First-principles data

| Compound | Symmetry | Case | Method | Remark | Result | expt. |
|---|---|---|---|---|---|---|
| tetragonal Al<sub>2</sub>AsSb | P-4m2 | under biaxial strain of -2% in the (001) plane | GGA-PBE | - | cell volume per atom 26 A^3/atom | - |
| trigonal SnPtSSe<sub>3</sub> | P3m1 | - | PET-MAD-S 1.6 (machine-learned potential) | doubtful: it includes the strain energy of another functional's geometry | formation energy per atom -0.5 eV per atom | - |
| tetradymite-type Sb<sub>2</sub>SeTe<sub>2</sub> | - | under biaxial strain of +2.25% in the (0001) plane | PBE+D3(BJ) | - | lattice parameter a 4.282 Å; lattice parameter c 28.58 Å; mass density 6.340 g/cm³; average distance from each atom to its closest neighbor 3.008 Å; minimum distance from Sb to its nearest neighbors 3.006 Å; d<sub>max</sub> from Sb to its first coordination shell 3.014 Å | unstrained Sb2SeTe2 (rhombohedral tetradymite, R-3m): a = 4.178, c = 29.896 Å (300 K, hexagonal setting, powder XRD) |
| rhombohedral bismuth ferrite | - | +1% [0001] uniaxial strain | r²SCAN | not the ground state | cell volume per atom 13 A^3/atom | unstrained BiFeO3 (R3c): volume = 12.46 Å³/atom (298 K, diffraction) |
| monoclinic TaWMoP<sub>3</sub> | Cm | - | GGA-PBE | - | minimum distance from P to its nearest neighbors 2.462 Å; d<sub>max</sub> from P to its first coordination shell 2.513 Å | - |
| B1 lead sulfide | - | - | GGA-PBEsol | - | cell volume per atom 26 A^3/atom | volume = 25.86 Å³/atom (120 K, diffraction) |
| rock-salt titanium carbide | Fm-3m | 7.5 GPa | MEAM (force field) | without LO-TO splitting | ω<sub>max</sub>(Γ) 688 cm-1 | - |
| SnSiO4 | Pmn21 | -2.4% biaxial strain in the (001) plane | PET-MAD-S 1.6 (machine-learned potential) | - | cell volume per atom 10 A^3/atom | - |
| LiKBr2 | P4/mmm | - | AM05 | - | hole conductivity effective mass (directional harmonic mean) 2.507 m₀ | - |
| trigonal TaWS<sub>2</sub>Se<sub>2</sub> | P3m1 | under biaxial strain of -0.75% in the (0001) plane | r²SCAN+rVV10 | - | energy relative to the unstrained structure 1.911 meV per atom; average in-plane stress (tensile positive) -1.988 GPa | - |
| tetragonal FePtPd<sub>3</sub>Ni<sub>3</sub> | P-4m2 | +0.75% [001]/[100] shear strain | EAM (force field) | - | energy relative to the unstrained structure 0.180 meV per atom; σ<sub>shear</sub> 0.592 GPa | - |
| Cd2STe | P3m1 | +1.5% biaxial strain in the (0001) plane, other dimensions held | Stillinger-Weber (force field) | - | lowest optical phonon frequency at Γ (imaginary shown as negative) 71.41 cm-1 | - |